Calculated properties

W₂Si (I4/mcm) / r2SCAN / interband ε2 (3 eV) 15 / interband ε2 (5 eV) 12
Fe₂PS₃ (Pm) / HSE06 / calculated band gap 0.15 eV
Tl₂TiO₃ (Pnma) / r2SCAN shifted to the HSE06 gap / onset of direct absorption at 1 per μm 3.43 eV / calculated onset above band gap 0.61 eV / onset of direct absorption at 10 per μm 3.88 eV / direct absorption at 589 nm 0.00 per μm / efficiency of an ideal solar cell 0.5 μm thick by direct absorption 1.6 %
K₄BeAs₂ (R3̄m) / r2SCAN+rVV10 / volume 33.6 Å³ per atom [expt.: volume 34.33 Å³/atom (diffraction)]
Na₂ZnTi₃O₈ (R3m) / r2SCAN / energy above hull 56 meV/atom / cohesive energy 5.66 eV/atom / density 3.69 g/cm³
LaMoO₄ (P4/nbm) / r2SCAN+U / mean Bader charge (La) 2.24 e / mean Bader charge (Mo) 2.55 e / mean Bader charge (O) -1.20 e
Y₂Rh₆B (Fm3̄m) / r2SCAN / electrons per atom (filled shells, Y 4d) 2.1 / band centre from the Fermi level (filled shells, Y 4d) -2.54 eV / electrons per atom (filled shells, Rh 4d) 8.2 / band centre from the Fermi level (filled shells, Rh 4d) -2.42 eV / electrons per atom (filled shells, B 2p) 2.4 / band centre from the Fermi level (filled shells, B 2p) -4.44 eV
SrCaMn(PO₄)₂ (P1̄) / r2SCAN+U / electron density of states mass 0.55 m_e / effective density of conduction states at 300 K 1e+19 per cm³ / distance to the next conduction band of its spin 0.49 eV / hole density of states mass 15 m_e / effective density of valence states at 300 K 1.5e+21 per cm³ / distance to the next valence band of its spin 0.02 eV
SrPd2Al9 (I41/amd) / r2SCAN / interband ε2 (3 eV) 16 / interband ε2 (5 eV) 5.5
Rh₃PtGa₄ (I4/mmm) / r2SCAN / reflectance (450 nm) 46 % / reflectance (550 nm) 46 % / reflectance (633 nm) 44 % / reflectance (650 nm) 44 %
Ti₄BC₂ (Cmcm) / r2SCAN / interband ε2 (3 eV) 14 / interband ε2 (5 eV) 11
CuF2 (C2/m) / r2SCAN / nearest neighbours (Cu–F) 1.87 Å
Ni₅AuAl₆ (Cmmm) / r2SCAN / plasma frequency 6.72 eV / rms Fermi velocity 7.96 ×10⁵ m/s / resistivity times mean free path 8.89 ×10⁻¹⁶ Ω m² / lowest plasma frequency 6.64 eV / highest plasma frequency 6.83 eV / resistivity times mean free path along best axis 8.65 ×10⁻¹⁶ Ω m²
RbTlGa₂Br₈ (R3̄) / r2SCAN+rVV10 / hole mass (in the ab plane) 1.6 m_e / hole mass (along c) 5.3 m_e
LaGdN₂ (R3̄m) / r2SCAN / volume 17.0 Å³ per atom
La₄CoBi (C2/m) / r2SCAN / resistivity times mean free path along worst axis 53.9 ×10⁻¹⁶ Ω m²